Ba2CaAu [P4/mmm], on the lattice of Ba2SrAu by r²SCAN → resistivity from phonons at 300 K (in the basal plane) 35.91 μΩ cm, resistivity from phonons at 300 K (along c) 42.10 μΩ cm, electron-phonon coupling constant λ 0.343, electrons' mean free path at 300 K 7.025 nm
NbTa<sub>2</sub>Si<sub>6</sub> [C222, No. 21] by MS-B86bl → formation energy -0.47 eV/atom
SnSiGe<sub>2</sub> [Pmm2, No. 25], at 4.5 GPa by LDA → volume 22.8 Å³/atom
Mo2Co3Ni [P-6m2] by r²SCAN → density of states within about 0.2 eV of the Fermi level 0.921 states/eV per atom, spin polarisation near the Fermi level -34.41 %, largest spin moment on one atom 1.653 μB
CuCo<sub>2</sub>Hf<sub>3</sub> [P4/mmm, No. 123] by optB86b-vdW → volume 15.7 Å³/atom
SnAuSb [P3m1, No. 156], at 3 GPa by r²SCAN+SOC → volume 23.8 Å³/atom
PtSr<sub>2</sub>Se [R-3m, No. 166] by vdW-DF-cx → calculated smallest direct gap 1.299 eV
B2 CoAl [Pm-3m], +3.6% shear strain between [110] and [001] by LDA → lowest optical phonon at the zone centre (negative if imaginary) 325.0 cm⁻¹
AlCuPt<sub>2</sub> [P4/mmm, No. 123] by PBEsol → density of states within about 0.2 eV of the Fermi level 0.186 states/eV per atom, mean Fermi velocity 5.740 10⁵ m/s, Drude plasma energy (mean over directions) 4.097 eV, Drude plasma energy (in the basal plane) 3.647 eV, Drude plasma energy (along c) 4.873 eV, resistivity times mean free path, ρλ (mean over directions) 21.10 10⁻¹⁶ Ω m²
GaSc<sub>3</sub>N<sub>4</sub> [Cmmm, No. 65], -1.5% biaxial strain in the (010) plane by PBEsol (remark: without LO-TO splitting) → highest zone-center phonon 687 cm-1
cubic InN, +1.6% biaxial strain in the (001) plane by GFN1-xTB (tight binding) → volume 17.7 Å³/atom [observed: unstrained InN (P63mc): volume = 15.39 Å³/atom (diffraction)]
Zr6CN5 [P4/mmm] by SevenNet-l3i5 (machine-learned potential) (remark: without LO-TO splitting) → highest zone-center phonon 509 cm-1
LiO<sub>2</sub>Cl [Cmcm, No. 63], at 2 GPa by r²SCAN+rVV10 → volume 12.5 Å³/atom [observed: LiO2Cl (P42/ncm) at ambient pressure: volume = 14.35 Å³/atom (293 K, diffraction)]
GaBi<sub>2</sub>O<sub>4</sub>F [C2/m, No. 12] by B1WC → calculated band gap 3.38 eV
SrClBr [R-3m, No. 166], +0.5% biaxial strain in the (11-20) plane by PBEsol → static dielectric constant 8.3
InBPSb [R3m] by MACE-MPA-0+D3(BJ) (machine-learned potential) → shear modulus (Hill average) 29.10 GPa, Young's modulus (Hill average) 77.20 GPa, elastic constant C11 121.1 GPa, elastic constant C12 51.86 GPa, elastic constant C13 44.93 GPa, elastic constant C33 142.0 GPa
Ag<sub>4</sub>NiRh [Pmmm, No. 47] by PBEsol → bulk modulus 153 GPa
Sn<sub>2</sub>Cu [Fm-3m, No. 225] by MS2 → volume 21.4 Å³/atom
TaRuAs [F-43m], +3% biaxial strain in the (111) plane by B3PW91 → calculated smallest direct gap 1.560 eV
Sn2Ge3Se2TeS2 [Cm] by HSE06 (remark: doubtful: it includes the strain energy of another functional's geometry) → energy of mixing from Sn2Ge3Se2Te3 and Sn2Ge3Se2S3 in the Cm structure 1.666 meV/atom
Au<sub>2</sub>Ti [I4/mmm, No. 139], +2.4% biaxial strain in the (100) plane, other dimensions held by r²SCAN (remark: without LO-TO splitting) → highest zone-center phonon 191 cm-1
CuNiRuTa [Pmmm, No. 47] by r²SCAN → formation energy -0.22 eV/atom
SnHf<sub>2</sub>S<sub>4</sub>TeSe [Cm, No. 8] by r²SCAN (remark: doubtful: it includes the strain energy of another functional's geometry) → energy of mixing from Hf2SnS4Se2 and Hf2SnS4Te2 in the Cm structure -5.730 meV/atom
SnZr<sub>6</sub>Mg [P-6m2, No. 187] by PBEsol (remark: doubtful) → resistivity at 300 K 63.3 μΩ cm
LaAgAs [P63/mmc] by optPBE-vdW → volume 24.3 Å³/atom
Ag<sub>2</sub>MgSe<sub>4</sub> [I4<sub>1</sub>/a, No. 88] by PBEsol → elastic constant C44 16.18 GPa, highest zone-centre vibration of the computed cell 248.2 cm⁻¹, Poisson's ratio (Hill average) 0.375, longitudinal speed of sound in a polycrystal 3.526 km/s, transverse speed of sound in a polycrystal 1.575 km/s, elastic Debye temperature 189.7 K
RbKAuAs [P21/m] by MACE-MPA-0 (machine-learned potential) → volume 32.3 Å³/atom
Au2Pd2SnSb [R3m], on the lattice of Au2In2SnSb by r²SCAN+SOC → density of states within about 0.2 eV of the Fermi level 0.473 states/eV per atom
Al<sub>2</sub>ZnW [I-4m2, No. 119], at 5 GPa by r²SCAN → volume 14.1 Å³/atom
rhombohedral Bi2Te3 [R-3m] by r²SCAN+D3(BJ) → volume 35.0 Å³/atom [observed: volume = 33.95 Å³/atom (diffraction)]
Nb3Mo5 [Amm2] by r²SCAN → density of states within about 0.2 eV of the Fermi level 0.542 states/eV per atom
NiMg<sub>2</sub>O<sub>3</sub> [Immm, No. 71], -1.5% uniaxial strain along [100] by PBE0-1/3 → highest zone-centre vibration of the computed cell 601.0 cm⁻¹, largest spin moment on one atom 1.755 μB, energy relative to the unstrained cell 2.158 meV/atom, uniaxial stress, positive in tension -5.109 GPa